Calculated properties

Q: What does r²SCAN give for O_N (site 1 of 3) in Ga3AlN3P [Pm] (1 of 12 replaced)?
A: The calculated E_gap (HOMO-LUMO) is 0.000 eV.

Task: estimate the r²SCAN+rVV10 result for a two-dimensional crystal of CaTlBr3 [P2_1/m] (thickness 1 layer).
Answer: cleavage energy 0.26 J/m2

Task: estimate the PET-OMAD-S (machine-learned potential) result for the (100) surface of Zr2Rh2Au [P4/mbm] (slab thickness = 7.3 Å) (remark: doubtful: the cells may differ in a second way, such as a distortion that only some of them made, so their differences needn't come from the stated change).
Answer: surface energy σ 1.93 J/m2

Q: What does GGA-PBEsol give for the (110) surface of TiRuPtAl [P4mm] (slab thickness = 11.1 Å)?
A: The DOS near EF (about ±0.2 eV) is 0.387 states/eV per atom.

Q: What does GGA-PBEsol give for the (010) surface of ordered Cd0.75Hg0.25S0.75Se0.25 [Cm] (slab thickness = 8.4 Å)?
A: The surface energy σ is 0.31 J/m2.

Task: estimate the HSE result for the (100) surface of Sc2CoSi2 [P4/mbm] (slab thickness = 15.2 Å).
Answer: calculated electronic band gap 0.00 eV

Q: What does GGA-PBEsol give for Rb2K2ZnP2 [R3m]?
A: The bulk elastic modulus is 17 GPa.

Q: What does LDA give for the (11-20) surface of AuAg4In [P3m1] (slab thickness = 7.4 Å) (remark: doubtful: it includes the strain energy of another functional's geometry)?
A: The surface energy σ is 1.21 J/m2.

Task: estimate the HSE03 result for Pt5In [C2/m].
Answer: DOS near EF (about ±0.4 eV) 0.718 states/eV per atom

Task: estimate the TM result for YTlSSe [P63mc].
Answer: directionally averaged hole effective mass (harmonic mean) 0.344 m0

Q: What does mTASK give for the (100) surface of LaHf2Ir2 [I4/mmm] (slab thickness = 8.9 Å)?
A: The DOS near EF (about ±0.2 eV) is 1.072 states/eV per atom.

Task: estimate the LDA result for Cu_Al^× (next to 2 Al, 4 Cu and 6 Ta) in Ta3WCu4Al4 [Cm] (36 atoms per supercell) (remark: doubtful: the average over energy may be far from the value at the Fermi level itself, and can even change the other way).
Answer: DOS near EF (about ±0.4 eV) 0.559 states/eV per atom

Q: What does HSE give for Bi_S (site 3 of 3) in hexagonal gallium(III) sulfide (1 of 18 replaced)?
A: The calculated largest spacing between adjacent energy levels near the Fermi level is 1.111 eV, the calculated E_gap (HOMO-LUMO) is 1.111 eV, the net μ_spin per cell is 1 μB and the largest local spin magnetic moment μ_spin is 0.312 μB.
Measurements on undoped Ga2S3 (monoclinic, Cc) find a band gap of 3.05 eV (single crystal, 300 K, thermoreflectance).

Q: What does GGA-PBEsol give for the (110) surface of NbRuRhAl [P4mm] (4.2 Å film)?
A: The DOS near EF (about ±0.2 eV) is 0.701 states/eV per atom.

Task: estimate the rVV10 result for Fe substituting for Cu in CuSiO3 [Pmma] (1 in 8) (remark: not the ground state; doubtful: the cell isn't fully relaxed).
Answer: net μ_spin per cell 11 μB and largest local spin magnetic moment μ_spin 3.613 μB

Q: What does MS-PBEl give for Vac_Rh^× in TiRh2Al8 [Immm] (33 atoms per supercell)?
A: The DOS near EF (about ±0.4 eV) is 0.343 states/eV per atom.